DFT results

Within MS2, Ag2PdO2 (Immm) is found to have a calculated electronic band gap of 0.16 eV.
spinel zinc thiochromite was studied in B3LYP, where its calculated electronic band gap equals 2.06 eV.
Within B3LYP, paraelectric cesium dihydrogen phosphate is found to have a calculated electronic band gap of 7.01 eV.
Within HSE06 hybrid DFT, MgTe2O5 (Pbcn) is found to have a calculated electronic band gap of 3.40 eV.
Within BLYP, GaMnFe2 (Fm-3m) is found to have a calculated electronic band gap of 0.00 eV.
manganosite (manganese(II) oxide) (on the r2SCAN+U structure) was studied in r2SCAN0, where its calculated electronic band gap equals 4.19 eV. Experiment gives it a band gap of 4.1 eV (powder, O K-edge x-ray emission and absorption).
kesterite-type CZTS was studied in HSE06 hybrid DFT, where its calculated electronic band gap equals 1.43 eV.
Within B3LYP, CsSCN (Pnma) (remark: it relaxed far from the starting structure) is found to have a calculated electronic band gap of 5.30 eV.